LDA predicts that TaSi3C2Ge2 (P3m1) has an E_form of 0.15 eV per atom.
r²SCAN gives MgIr2O4 (Fd-3m) an E_form of -1.22 eV per atom.
PBEsol+D3(BJ) gives Bi8Te9 (R-3m) (remark: doubtful: it includes the strain energy of another functional's geometry) an E_form of -0.16 eV per atom. Experiment gives it a formation enthalpy of -286.9 kJ/mol (powder, 298 K, EMF of concentration cells).
PW91 predicts that Zr2TaCo2Si3 (Cmc21) (remark: doubtful: it includes the strain energy of another functional's geometry) has an E_form of -0.78 eV per atom.
GGA-PBEsol gives Pt5SbSi (P4/mmm) (remark: doubtful: it includes the strain energy of another functional's geometry) an E_form of -0.36 eV per atom.
GGA-PBE gives BaPbSn2O6 (Amm2) (remark: doubtful: it includes the strain energy of another functional's geometry) an E_form of -1.69 eV per atom.
GGA-PBEsol gives La2AuCuSe4 (Pma2) an E_form of -1.30 eV per atom.
PBE+D3(BJ) gives GaAl5As6 (Pm) (remark: doubtful: it includes the strain energy of another functional's geometry) an E_form of -0.39 eV per atom.
GGA-PBEsol gives Pt2GeSi (P21/m) an E_form of -0.62 eV per atom.
LDA predicts that Cd5STe4 (R3m) (remark: doubtful: it includes the strain energy of another functional's geometry) has an E_form of -0.37 eV per atom.
PBEsol+SOC predicts that PbGe3 (P3m1) (remark: doubtful: it includes the strain energy of another functional's geometry) has an E_form of 0.23 eV per atom.
PBE+U predicts that Gd3CuSiS7 (P63) has an E_form of -1.81 eV per atom.
MACE-MPA-0 (machine-learned potential) predicts that BaCaTiO4 (I4mm) has an E_form of -3.10 eV per atom.
GGA-PBEsol predicts that ZrTiSi2 (Pmmn) has an E_form of -0.64 eV per atom.
LDA gives Sc2CoIrO6 (C2/m) (remark: doubtful: it includes the strain energy of another functional's geometry) an E_form of -2.39 eV per atom.
PET-OMat-S (machine-learned potential) predicts that SrMnIn2 (P4/nmm) (remark: doubtful: it relaxed to a cell whose proportions differ from the given one's by over 8%) has an E_form of 0.01 eV per atom.
GGA-PBEsol predicts that Ba2ZrSnO6 (P4/mmm) has an E_form of -2.87 eV per atom.
MACE-MPA-0 (machine-learned potential) gives AuCu3OS (R3m) (remark: doubtful: it relaxed to a cell whose proportions differ from the given one's by over 8%) an E_form of -0.22 eV per atom.
SevenNet-l3i5 (machine-learned potential) predicts that zinc tin nitride (ZnSnN2) (Ima2) has an E_form of 0.35 eV per atom.
GGA-PBE predicts that Ni9HgTl2 (I4mm) has an E_form of 0.22 eV per atom.
MACE-MPA-0 (machine-learned potential) gives Ge2SeTe (R-3m) an E_form of -0.15 eV per atom.
PET-OMat-S (machine-learned potential) predicts that BaMnSn2 (I4/mmm) has an E_form of -0.21 eV per atom.
PBE+D3(BJ) predicts that Sn2GeSiTe8 (Pmmm) (remark: doubtful: it includes the strain energy of another functional's geometry) has an E_form of 0.22 eV per atom.
revPBE predicts that FeCo2NiB4 (Pm) (remark: doubtful: it includes the strain energy of another functional's geometry) has an E_form of -0.31 eV per atom.
PET-OMAD-S (machine-learned potential) predicts that Zr4AlInN2 (P-6m2) has an E_form of -1.23 eV per atom.
RPBE predicts that HfZrO4 (P-4m2) has an E_form of -3.31 eV per atom.
GGA-PBE predicts that beta-gallium oxide has an E_form of -1.84 eV per atom. In the lab, Ga2O3 (C2/m) shows a formation enthalpy of -1100 kJ/mol, or -2.2 eV/atom (298 K).
GGA-PBE predicts that ZnAl (Pm-3m) has an E_form of 0.13 eV per atom.
GGA-PBEsol gives ScGaAl4N6 (Cm) an E_form of -1.36 eV per atom.
PBE+U gives Li2ScMnF7 (Imma) an E_form of -3.43 eV per atom.
GGA-PBEsol predicts that Pb2FeSe2Te (P3m1) has an E_form of -0.18 eV per atom.
MACE-MPA-0 (machine-learned potential) gives hafnium silicate (HfSiO4) (P63mc) an E_form of -3.19 eV per atom. When HfSiO4 (I41/amd) is measured, the formation enthalpy is -2050 kJ/mol, or -3.542 eV/atom (powder, 298 K, drop solution calorimetry).